Simulation summary

Task: estimate the HSE06 result for rocksalt NaI.
Answer: formation energy from the elements -1.41 eV/atom
As measured, it has a formation enthalpy of -287.8 kJ/mol (298 K).

Q: What does MS2 give for rocksalt LiBr in Fm-3m (remark: without LO-TO splitting)?
A: The highest optical phonon frequency at Γ is 153 cm^-1.
When LiBr (Fm-3m) is measured, the highest zone-centre phonon is 170 cm⁻¹ (film, far-infrared transmission).

Q: What does r2SCAN+rVV10 with independent particles and G0W0's gap, where absorption reaches 1 per μm give for AlSb in F-43m (on the r2SCAN+rVV10 structure) (remark: by direct transitions alone, 0.58 eV above the indirect gap)?
A: The calculated optical bandgap is 2.57 eV.
In experiments on it, the band gap is 1.58 eV (indirect).

Task: estimate the HSE06+D3 result for olivine-type Mg2GeSe4.
Answer: length of lattice vector a 13.231 angstrom, b-axis length 7.690 angstrom and c-axis length 6.254 angstrom

Task: estimate the r2SCAN0 result for ZnAl2O4 spinel in Fd-3m.
Answer: high-frequency dielectric constant ε_∞ 3.02

Q: What does PBEsol give for Ti2Ga intermetallic in P63/mmc?
A: The cell volume per atom is 15.6 Å3/atom.
In the lab, Ti2Ga (P63/mmc) shows a volume of 16.15 Å³/atom (diffraction).

Task: estimate the r2SCAN+rVV10, corrected for spin-orbit coupling result for Bi3(TeO6)(BO3) in P63.
Answer: formation energy from the elements -1.50 eV/atom

Q: What does HSEsol give for Fe3P (iron phosphide) in I-4?
A: The Fe spin magnetic moment m_s is 3.01 Bohr magnetons.
Measurements on it find an ordered moment of 1.84 μB (Fe3P type, for Fe, Fe(II) site, neutron diffraction).

Q: What does r2SCANh give for zircon LuVO4 (remark: the highest of several in any direction)?
A: The long-wavelength LO phonon frequency ω_LO is 992 cm^-1.

Q: What does DD-r2SCANH with spin-orbit coupling give for Li2PbGeS4 in I-42m (on the r2SCAN structure)?
A: The calculated band-gap energy is 2.48 eV.
As measured, it has a band gap of 2.41 eV (tetragonal).

Q: What does revPBE+D3 give for Eu3Sb4S9 in Pnma?
A: The formation energy from the elements is -1.11 eV/atom.

Task: estimate the rVV10 result for Mn3Ta2O8 (manganese tantalum oxide) in I41/a (remark: in its own antiferromagnetic order).
Answer: magnetic moment 0.00 μB per atom

Q: What does optB88-vdW give for cubic CoSe2 in Pa-3?
A: The calculated band-gap energy is 0.00 eV.
In experiments on it, the band gap is 0 eV (a metal, no gap).

Task: estimate the PBE0 result for Na2MnGe2Se6 in I4/mcm.
Answer: length of lattice vector a 8.045 angstrom and c-axis length 19.154 angstrom
In experiments on it, a = 7.772, c = 19.077 Å (153 K, diffraction).

Q: What does r2SCAN give for HgCdSBr in Cmmm?
A: The length of lattice vector a is 9.650 angstrom, the b-axis length is 16.891 angstrom and the c-axis length is 5.465 angstrom.

Q: What does an optimally tuned hybrid with spin-orbit coupling give for orthorhombic PdSe2 (on the r2SCAN structure)?
A: The calculated minimum direct band gap is 1.50 eV.